DFT results

| Crystal | Space group | Case | experimental value | Method | Volume per atom [A^3/atom] |
|---|---|---|---|---|---|
| InAl3N4 | Pm | - | - | PET-MAD-S 1.6+D3(BJ) (machine-learned potential) | 11.5 |
| Sr2HfTiO6 | P4/mmm | -1% uniaxial strain along [100] | - | PBEsol | 12.8 |
| Li$_6$Hf$_2$O$_7$ | C2/c, no. 15 | [100] axis strained uniaxially by +1.2% | - | SevenNet-0+D3(BJ) (machine-learned potential) | 10.2 |
| Al3GaN2As2 | Fmm2 | - | - | PET-OMAD-S (machine-learned potential) | 15.9 |
| MoSTe | P-3m1, no. 164 | - | - | rev-vdW-DF2 | 21.4 |
| BiScO$_3$ | R3c, no. 161 | -1.5% biaxial strain parallel to (0001) | unstrained BiScO3 (C2): volume 13.73 Å³/atom (diffraction) | PET-MAD-S 1.6 (machine-learned potential) | 13.4 |
| Ag$_2$ZnSnS$_4$ | I-42m, no. 121 | +0.75% biaxial strain parallel to (110) | - | PBEsol | 22.4 |
| raspite (PbWO$_4$) | P2$_1$/c, no. 14 | [100] axis strained uniaxially by +1% | unstrained PbWO4 (P21/c): volume 14.89 Å³/atom (diffraction) | PBE | 15.9 |
| HfTa2TiSi4 | R3m | - | - | MACE-MPA-0 (machine-learned potential) | 17.0 |
| ZrTaTi$_2$Si$_4$ | Pmmm, no. 47 | - | - | PET-MAD-S 1.6 (machine-learned potential) | 15.7 |
| Ti$_3$Sb | Pm-3n, no. 223 | [110] axis strained uniaxially by -3% | unstrained Ti3Sb (Pm-3n): volume 17.76 Å³/atom (diffraction) | PBE | 17.7 |
| LaYAl$_2$O$_6$ | R32, no. 155 | - | - | PBE | 10.8 |
| Mn$_3$FeGe$_2$O$_8$ | Imma, no. 74 | - | - | PBE+U | 11.7 |
| Sr$_2$TiFeO$_6$ | Fm-3m, no. 225 | - | - | SevenNet-l3i5 (machine-learned potential) | 12.3 |
| ordered CoGe$_{0.5}$Si$_{0.5}$ | P2$_1$, no. 4 | [100] axis strained uniaxially by +2% | - | CHGNet 0.3.0+D3(BJ) (machine-learned potential) | 11.3 |
| Al$_2$ScN$_3$ | P3m1, no. 156 | - | - | CHGNet 0.3.0 (machine-learned potential) | 11.9 |
| zinc blende CuCl | F-43m, no. 216 | - | volume 19.90 Å³/atom (diffraction) | PBEsol | 18.6 |
| Ti$_4$Nb$_4$C$_5$ | Cm, no. 8 | +3.6% biaxial strain parallel to (001) | - | PET-OMat-S (machine-learned potential) | 13.6 |
| ordered WSe$_{1.5}$S$_{0.5}$ | R3m, no. 160 | - | - | rev-vdW-DF2 | 20.0 |
| MgZn2O3 | P3m1 | - | - | rigid-ion Morse (force field) | 11.8 |
| NaLiBa$_6$N$_2$ | P-6m2, no. 187 | +1% biaxial strain parallel to (0001) | - | RPBE | 42.3 |
| LiNbO3-type ZnSnO$_3$ | - | [11-20] axis strained uniaxially by -1% | - | rigid-ion Morse (force field) | 11.0 |
| Al$_4$HfZrC$_5$ | R3m, no. 160 | +0.75% biaxial strain parallel to (0001) | - | r2SCAN | 12.0 |
| CdSe | Fm-3m, no. 225 | - | CdSe (P63mc): volume 28.05 Å³/atom (diffraction) | WC | 22.2 |
| ordered Sn$_{0.25}$Ge$_{0.125}$Si$_{0.625}$ | Cmm2, no. 35 | - | - | PET-OMat-S (machine-learned potential) | 24.2 |
| A-type Y$_2$O$_3$ | P-3m1, no. 164 | - | Y2O3 (Ia-3): volume 14.87 Å³/atom (diffraction) | MACE-MPA-0 (machine-learned potential) | 13.9 |
| Pb$_3$TiF$_{10}$ | Pmmm, no. 47 | - | - | LDA | 12.8 |
| Pb$_4$CI$_4$ | I4/mmm, no. 139 | - | - | PBEsol | 30.2 |
| ordered AlP$_{0.8}$As$_{0.2}$ | R3m, no. 160 | - | - | AM05 | 21.3 |
| TiV$_4$CuBi$_2$ | I4/mcm, no. 140 | - | - | PBE | 17.0 |
| Hf$_2$Ti$_2$C$_3$N | R3m, no. 160 | under an applied pressure of 6 GPa | - | optB88-vdW | 10.9 |
| Zr$_2$FePt$_3$ | R-3m, no. 166 | - | - | EAM (force field) | 16.7 |